{"compound": "thallium gallium selenide TlGaSe₂", "system": "two-dimensional (2D) nanosheet", "method": "HSE06@PBE", "computed band gap [eV]": 1.56}
{"compound": "rhombohedral graphite (C)", "space_group": "R-3m", "system": "+1% biaxial strain in the (0001) plane", "expt.": "unstrained C (pyrolytic graphite, P63/mmc): density = 2.2 g/cm³ (298 K); unstrained C (rhombohedral graphite, R-3m): a = 2.461, c = 10.072 Å", "method": "r²SCAN+rVV10", "lattice parameter a [Å]": 2.482, "cell parameter along the c axis [Å]": 10.05, "ρ [g/cm³]": 2.232, "average distance from each atom to its closest neighbor [Å]": 1.433, "minimum distance from C to its nearest neighbors [Å]": 1.433, "longest C–neighbour distance in the first coordination sphere [Å]": 1.433}
{"compound": "ZnSiN₂", "space_group": "P6̄m2", "system": "P = 12 GPa", "method": "r2SCAN meta-GGA", "D(E) averaged from about 0.2 eV below to about 0.2 eV above EF [states/eV per atom]": 0.234, "average Fermi velocity [10⁵ m/s]": 5.550}
{"compound": "hexagonal GaP", "system": "(0001)-plane biaxial strain: +1.5%, cell clamped out of plane", "expt.": "unstrained GaP (zinc blende, F-43m): highest zone-centre phonon = 367.3 cm⁻¹ (300 K, Raman scattering)", "method": "DFT (PBEsol)", "remark": "without LO-TO splitting", "maximum zone-center phonon frequency (no LO-TO splitting) [cm⁻¹]": 357}
{"compound": "CoPdFe intermetallic", "space_group": "P3̄m1", "method": "MACE-MPA-0 (machine-learned potential)", "shear modulus (VRH average) [GPa]": 65.50, "Hill-averaged Young's modulus [GPa]": 173.4, "C11 [GPa]": 283.0, "C12 [GPa]": 120.9, "C13 [GPa]": 93.49, "C33 [GPa]": 292.9}
{"compound": "B₃P₂Sb", "space_group": "Imm2", "method": "DFT (PBE)", "bulk elastic modulus [GPa]": 137}
{"compound": "zinc blende CdTe", "space_group": "F4̄3m", "expt.": "shear modulus = 14 GPa (polycrystal, 298 K), Young's modulus = 37 GPa (zincblende), C11 = 53.8 GPa (single crystal, 300 K), C12 = 36.81 GPa (zincblende, 298 K), C44 = 19.9 GPa (cubic, single crystal), Poisson's ratio = 0.4", "method": "MACE-MPA-0 (machine-learned potential)", "shear modulus (VRH average) [GPa]": 11.81, "Hill-averaged Young's modulus [GPa]": 31.65, "C11 [GPa]": 41.64, "C12 [GPa]": 28.63, "C44 [GPa]": 17.59, "VRH Poisson's ratio": 0.340}
{"compound": "calcite-type InBO₃", "space_group": "R3̄c", "system": "(0001) plane strained biaxially by -1%", "expt.": "unstrained InBO3 (R-3c): band gap = 5.4 eV (powder)", "method": "HSE06@PBE", "computed band gap [eV]": 4.73}
{"compound": "mercury tin magnesium oxide HgSnMgO₃", "space_group": "Pmm2", "system": "P = 12 GPa", "method": "DFT (PBE)", "remark": "doubtful", "D(E) averaged from about 0.4 eV below to about 0.4 eV above EF [states/eV per atom]": 0.097}
{"compound": "scandium yttrium oxide ScYO₃", "space_group": "P3m1", "expt.": "ScYO3 (amorphous): band gap = 6.0 eV (film)", "method": "DFT (PBE)", "computed band gap [eV]": 3.62}
{"compound": "Si₂GeSn", "space_group": "P3m1", "system": "uniaxially strained by +3% along [112̄0]", "method": "PET-OMat-S (machine-learned potential)", "cell volume per atom [Å³ per atom]": 25.2}
{"compound": "cubic perovskite RbCdF₃", "method": "HSE06 hybrid DFT", "computed minimum direct band gap [eV]": 6.985}
{"compound": "NaCl-type ScS", "method": "PET-OMAD-S (machine-learned potential)", "aggregate compressional wave velocity VP [km/s]": 6.976, "transverse elastic wave velocity in the polycrystal [km/s]": 3.941, "Debye temperature from elastic wave velocities [K]": 507.3}
{"compound": "molybdenum arsenide MoAs", "space_group": "P6₃/mmc", "method": "revTPSS", "D(E) averaged from about 0.2 eV below to about 0.2 eV above EF [states/eV per atom]": 0.477, "average Fermi velocity [10⁵ m/s]": 5.529}
{"compound": "Na2SrCdSb2", "space_group": "Pmc21", "method": "r2SCAN meta-GGA", "bulk elastic modulus [GPa]": 32}
{"compound": "SnZnO2", "space_group": "P4mm", "method": "PET-OMAD-S+D3(BJ) (machine-learned potential)", "cell volume per atom [Å³ per atom]": 15.0}
{"compound": "FeCo₂MnNi₄ intermetallic", "space_group": "P4̄m2", "method": "r²SCAN+rVV10", "magnetization M [μ_B/atom]": 1.54}
{"compound": "MnPtSb", "space_group": "P-43m", "expt.": "MnPtSb (F-43m): ordered moment = 4.02 μB (for Mn, XMCD sum rules)", "method": "DFT-LDA", "spin polarisation near the Fermi level [%]": 7.20, "maximum atom-resolved spin moment [μB]": 3.578}
{"compound": "GeSb₂S₄", "space_group": "I4̄m2", "system": "lattice parameters set to GeSb₂Se₄ values", "method": "DFT (PBEsol)", "average distance from each atom to its closest neighbor [Å]": 2.747, "average S-site bond length (first coordination sphere) [Å]": 2.801}
{"compound": "NbWSSe3", "space_group": "P3m1", "system": "+1% biaxial strain in the (0001) plane, other dimensions held", "method": "r²SCAN+rVV10", "D(E) averaged from about 0.2 eV below to about 0.2 eV above EF [states/eV per atom]": 0.436}
{"compound": "AlPb2NbO6", "space_group": "I4mm", "system": "Amm2 order with 100% unlike pairs", "method": "DFT (PBE)", "formation energy [eV/atom]": -2.13}
{"compound": "tungsten phosphide WP₂", "space_group": "Pa3̄", "method": "DFT (PBEsol)", "formation energy [eV/atom]": 0.35}
{"compound": "FePtPdNi", "space_group": "Pmmm", "method": "r2SCAN meta-GGA", "D(E) averaged from about 0.2 eV below to about 0.2 eV above EF [states/eV per atom]": 0.550, "average Fermi velocity [10⁵ m/s]": 4.068, "spin polarisation near the Fermi level [%]": -53.96, "maximum atom-resolved spin moment [μB]": 3.567}
{"compound": "Mg₃CTe", "space_group": "Pm3̄m", "method": "GW (G0W0@PBE)", "computed band gap [eV]": 1.21}